langasite-type Fe3O14SbSi2Sr3, moments aligned in the same direction
functional: r²SCANh
calculated VBM–CBM gap: 3.14 eV

AuSbSn (space group R-3m)
functional: MVS
R(589 nm): 75.75 %
RI at 589 nm: 1.969
imaginary part of the refractive index at 589 nm: 4.865
RI at 193 nm: 0.786
imaginary part of the refractive index at 193 nm: 1.985

CoTa2 (space group I4/mcm)
functional: HSE06
volume: 15.2 Å3/atom
experiment: volume 15.49 Å³/atom (diffraction)

Pt3Se4 (space group R-3m)
functional: r²SCAN+rVV10
DOS near EF (about ±0.2 eV): 0.308 states/eV per atom